Benchmark for Na7Al(CO3)2(HCO3)2F4 (P-1)

Volume: calculated: DFT (r2SCAN) 10.78 Å³/atom | expt.: 10.98 Å³/atom (diffraction)
Density: calculated: DFT (r2SCAN) 2.6 g/cm³ | expt.: 2.56 g/cm³ (barentsite); 2.55 g/cm³ (barentsite, calculated from X-ray cell)